How well do first-principles methods describe ZrIrSi (Pnma)?

Band gap
- lab: 0 eV (C37 (Co2Si type), a metal, no gap)
- calculated, rSCAN: 0.00 eV
- calculated, HSE06: 0.00 eV
- calculated, r²SCAN+SOC: 0.00 eV
- calculated, TM: 0.00 eV
- calculated, HISS: 0.00 eV
- calculated, LDA: 0.00 eV
- calculated, r2SCAN: 0.00 eV
- calculated, PBE: 0.00 eV
- calculated, WC: 0.00 eV
- calculated, PBEsol: 0.00 eV
- calculated, rev-vdW-DF2: 0.00 eV
- calculated, r²SCAN+rVV10: 0.00 eV
- calculated, optB88-vdW: 0.00 eV
- calculated, vdW-DF2: 0.00 eV

Superconducting temperature
- lab: 2.04 K (C37 (Co2Si type))
- lab: 1.7 K (from the electrical resistivity, on a polycrystal)
- calculated, anisotropic Eliashberg theory in r²SCAN: 4.8 K
- calculated, r²SCAN, by McMillan's formula: 5 K
- calculated, r²SCAN, by Allen and Dynes formula: 5.2 K
- calculated, PBEsol with spin–orbit coupling, by Allen and Dynes formula: 2.5 K
- calculated, isotropic Eliashberg theory in r²SCAN: 4.6 K
- calculated, PBEsol with spin–orbit coupling: 2.2 K
- calculated, anisotropic Eliashberg theory in PBEsol: 2.7 K
- calculated, r2SCAN: 4.6 K
- calculated, PBEsol with spin–orbit coupling, by McMillan's formula: 2.5 K
- calculated, isotropic Eliashberg theory in PBEsol: 2.5 K